DFT results

r²SCAN gives K₃BP₂ [C2/c] a mean clamped-ion dielectric constant of 4.016 and a polarization-averaged long-wavelength refractive index of 2.004.

r²SCAN gives Au₃NbSeTe₃ [R3m] an atomic volume of 30 Å³/atom.

r2SCAN+SOC gives In₂As [P6₃/mmc] an atomic volume of 24 Å³/atom.

GGA-PBEsol predicts that VCr₂ [I4/mmm] (remark: without LO-TO splitting) has an ω_max(Γ) of 359 cm-1.

MACE-MPA-0 (machine-learned potential) predicts that Pb₃Zn₂S₃Te₂ [R3m] has an atomic volume of 27 Å³/atom.

DD-RSH-CAM gives ScY₃Ga₂N₆ [P3m1] a calculated E_gap of 2.3 eV.

HSE06 predicts that Li₂HgPbO₄ [I-42m] has a calculated E_gap of 1.6 eV.

GGA-PBEsol predicts that Pt₄SiGe₃ [Pm] has a heat of formation of -0.6 eV per atom.

GGA-PBEsol predicts that Au₃Ag₂Sn [R32] (on the lattice of Au3In2Sn) has a density of states within about 0.2 eV of the Fermi energy of 0.357 states/eV per atom, a Drude plasma energy ħω_p averaged over directions of 4.985 eV, an ω_p (basal plane) of 4.983 eV, a bare c-axis plasma frequency ω_p,c of 4.988 eV, an orientationally averaged ρλ figure of merit of 16.43 10⁻¹⁶ Ω m² and a (ρλ)_ab of 17.08 10⁻¹⁶ Ω m².

GGA-PBEsol predicts that MnFe₂Si [Fm-3m] (+0.8% biaxial strain in the (110) plane) has a crystallographic density D_x of 7.615 g/cc, an avg. NN distance r_NN of 2.386 Å, a min. Mn–1NN distance of 2.389 Å, a maximum first-shell Mn–neighbour separation r_max of 2.407 Å and a strain perpendicular to the (110) plane of -0.602 %.

B1WC predicts that InAlBSb₃ [Pmn2₁] has a calculated minimum direct band gap of 0.961 eV.

PET-OMat-S (machine-learned potential) predicts that Cu₃WAs₂ [P-4m2] has a C44 of 31.79 GPa, a polycrystalline Poisson's ratio ν (Hill average) of 0.354, a longitudinal sound speed in the polycrystalline material of 4.380 km/s, an isotropic aggregate V_S of 2.084 km/s and an elastic Debye temperature θ_D of 283.0 K.

GGA-PBEsol predicts that Sr2EuCaMg2 [I4/mmm] (remark: not the ground state) has a C13 of 16.05 GPa, a C33 of 22.97 GPa, a C44 of 19.88 GPa, a maximum site-projected spin moment of 6.976 μ_B, a polycrystalline Poisson's ratio ν (Hill average) of 0.248 and a longitudinal sound speed in the polycrystalline material of 3.330 km/s.

HSE06 predicts that Nb6CN5 [P-3m1] has a density of states within about 0.4 eV of the Fermi energy of 0.336 states/eV per atom.

r²SCAN gives AgGaCl₃Br [P1] (+2% uniaxial strain along [100], other dimensions held) an energy difference ΔE with respect to the unstrained lattice of 0.392 meV per atom and a uniaxial stress (tension positive) of 0.197 GPa.

HLE17 predicts that MnFe₂Ge [Fm-3m] has a net spin moment of 1.8 Bohr magnetons per atom. Experiment gives MnFe2Ge (alloy, P63/mmc) a saturation moment per atom of 1.375 μB (saturation magnetization).